Calculated properties

formula, symmetry, case, theory, remark, result, observed
BaSrRhPb, R3m, -, DFT-PBEsol, -, E_form -0.29 eV per atom, -
Ta2HfVC3, Cm, -, DFT-r2SCAN, -, density of states N(E) averaged over approximately EF ± 0.2 eV 0.413 states/eV per atom, -
C14 Laves phase TaCo2, -, +0.5% (0001) biaxial strain, DFT-PBEsol, -, density of states N(E) averaged over approximately EF ± 0.4 eV 1.438 states/eV per atom; energy relative to the unstrained structure 0.998 meV/atom; average in-plane stress (tensile positive) 2.591 GPa, -
Ga3B3As4Bi2, P3m1, -, DFT-HSE06, "doubtful: the step to a band edge, which was taken from another method's bands, may not hold here", computed smallest valence-to-conduction band gap at the same k-point 0.207 eV, -
Cs2GeCl5Br, I4mm, +1.5% uniaxial strain along [001], DFT-HSE06, -, computed smallest valence-to-conduction band gap at the same k-point 3.309 eV; directionally averaged hole effective mass (harmonic mean) 1.768 m_0; energy relative to the unstrained structure 0.155 meV/atom; axial stress under uniaxial loading (tensile positive) 0.143 GPa, -
LuAgCuAl, F-43m, -, DFT-r2SCAN, -, bulk elastic modulus 105 GPa, -
HgMn2GeO6, R3, -, PET-OMat-S (machine-learned potential), -, bulk elastic modulus 130 GPa, -
TeO2H2, P4/mmm, lattice fixed to that of TeO2F2, HSE06+D3(BJ), -, computed energy band gap 2.80 eV, -
KLaIn2Cl6, R3, -, MACE-MPA-0 (machine-learned potential), -, bulk elastic modulus 12 GPa, -
NbMo2Se2Te4, P3m1, -, DFT-PBEsol, -, computed energy band gap 0.00 eV, -
Mg5MnPt6, Immm, -, SevenNet-0 (machine-learned potential), not the ground state, V/N 15.7 Å3/atom, -
Mn3Co4Ge, Fmmm, -, BEEF-vdW, -, density of states N(E) averaged over approximately EF ± 0.4 eV 0.629 states/eV per atom; spin polarization P close to the Fermi level 76.30 %; maximum site-projected spin moment 2.931 μB, -
cubic SrSnO3, Pm-3m, -1.5% (111) biaxial strain, DFT-r2SCAN, doubtful, directionally averaged hole effective mass (harmonic mean) 1.035 m_0, -
CuGaBr4, I-4, -, DFT-PBEsol, -, static dielectric constant 5.7, -
MnRh3O8, R-3m, -, GAM, doubtful, magnetic moment per atom 0.01 Bohr magnetons per atom, -
C12H8AgN5O3, C2, under 3 GPa pressure, DFT (LDA), -, directionally averaged hole effective mass (harmonic mean) 3.226 m_0, -
Ca3NdPd4, P4/mmm, -, MACE-MPA-0 (machine-learned potential), -, E_form -0.71 eV per atom, -
C2H7N3Se2, P-1, -, r2SCAN+rVV10, doubtful, directionally averaged hole effective mass (harmonic mean) 2.691 m_0, -
Pt2In3, P-3m1, uniaxial strain ε = -3% along [11-20], SCAN, -, density of states N(E) averaged over approximately EF ± 0.2 eV 0.203 states/eV per atom, -
NiCoGe, I4mm, -, DFT-HSE06, doubtful: it relaxed to a cell whose proportions differ from the given one's by over 8%, computed energy band gap 0.00 eV, -
Sc5Bi4Se, I4/m, -, PET-OMAD-S (machine-learned potential), -, polycrystalline shear modulus in the Voigt-Reuss-Hill approximation 37.26 GPa; Hill-averaged Young's modulus 94.13 GPa; C11 142.7 GPa; C12 38.21 GPa; C13 19.65 GPa; C33 155.7 GPa, -
KAlTe2, I4/mcm, -, r2SCAN+D3(BJ), doubtful: it includes the strain energy of another functional's geometry, relative energy vs. the C2/c polymorph -32.88 meV/atom, -
CO2, P42/mnm, -, rVV10, doubtful: two programs disagree under rVV10, V/N 14.0 Å3/atom, "CO2 (Pa-3): volume 14.82 Å³/atom (150 K, diffraction)"
Hf4Mo, R-3m, -, PET-OMat-S (machine-learned potential), -, softest optical mode frequency at q = 0 (negative if unstable) 68.68 1/cm, -
C2H18CdN2O12S2, P-1, -0.8% (001) biaxial strain, rVV10, -, V/N 9.0 Å3/atom, "unstrained C2H18CdN2O12S2 (P-1): volume 9.09 Å³/atom (293 K, diffraction)"
HfFePtSi2, I-4m2, lattice fixed to that of HfFeNiSi2, DFT-HSE06, -, density of states N(E) averaged over approximately EF ± 0.2 eV 0.263 states/eV per atom, -
Ba2Cu3O5, Immm, -, DFT-PBEsol, -, density of states N(E) averaged over approximately EF ± 0.2 eV 0.328 states/eV per atom, -
RuNi3GeSi3, R3, -, MACE-MPA-0 (machine-learned potential), -, bulk elastic modulus 180 GPa, -
InGa5P2Bi4, P3m1, -, DFT-PBEsol, -, E_form 0.04 eV per atom, -
MgVGaO4, Imma, -, MACE-MPA-0 (machine-learned potential), -, polycrystalline shear modulus in the Voigt-Reuss-Hill approximation 79.31 GPa; Hill-averaged Young's modulus 206.7 GPa; Voigt-Reuss-Hill Poisson ratio ν_VRH 0.303; polycrystalline longitudinal sound velocity 7.808 km/s; transverse acoustic velocity vT in polycrystalline form 4.149 km/s; Debye temperature from elastic wave velocities 625.2 K, -
CsRbSnI6, P4/nmm, -, vdW-DF2, -, E_form -1.19 eV per atom, -
Rh21CoPt2, Immm, -, DFT-r2SCAN, -, V/N 13.8 Å3/atom, -